InGa$_{7}$Te$_{2}$Se$_{6}$ in P3m1, at 2 GPa | rev-vdW-DF2 | mean atomic volume 25.4 Å³ per atom
BaSrCl$_{4}$ in P4/mmm, (110) in-plane biaxial strain of +2.4%, no out-of-plane cell relaxation | HSE06 | theoretical band gap 6.24 eV
PtTa$_{2}$S$_{4}$Se$_{2}$ in C2/m, at 6 GPa | TM | electronic DOS in a window of about ±0.2 eV centered on the Fermi energy 0.153 states/eV per atom
Ca$_{3}$PBrCl$_{2}$ in P4/mmm | r2SCANh | theoretical direct band gap 2.647 eV
SrZrO3 in R-3c | rigid-ion Morse (force field) | mean atomic volume 14.1 Å³ per atom [lab value: SrZrO3 (Pnma): volume 13.79 Å³/atom (diffraction)]
C4H7I2NTe2 in Cc | r²SCAN | static ε$_{r}$ 7.4
tetragonal Pb$_{3}$O$_{4}$, uniaxial strain ε = -1.2% along [110] | PBEsol | hole effective mass (harmonic mean over directions) 1.033 m_0 | strain energy 0.670 meV per atom | σ$_{uniaxial}$ (tensile > 0) -0.754 GPa
Cu$_{4}$STe$_{3}$ in P4mm, in the Fe$_{4}$STe$_{3}$ lattice | HSE06 | theoretical band gap 0.00 eV
Ti$_{4}$C$_{2}$SnPb in P2/m | LDA | electronic DOS in a window of about ±0.2 eV centered on the Fermi energy 0.615 states/eV per atom
MgTl$_{2}$HfTe$_{4}$ in P4$_{2}$/mcm | SCAN | electronic DOS in a window of about ±0.4 eV centered on the Fermi energy 0.223 states/eV per atom
Au$_{3}$Ni$_{4}$ in C2/m | PBEsol | electronic DOS in a window of about ±0.2 eV centered on the Fermi energy 1.528 states/eV per atom | DOS spin polarization near E$_{F}$ -69.14 % | maximum local spin moment 0.441 Bohr magnetons
fluorite-type PtSn$_{2}$, (111)-plane biaxial strain: -1.5% | PBEsol | electronic DOS in a window of about ±0.2 eV centered on the Fermi energy 0.350 states/eV per atom | mean Fermi speed 8.496 10⁵ m/s | strain energy 3.791 meV per atom | avg. in-plane stress (+ = tension) -1.722 GPa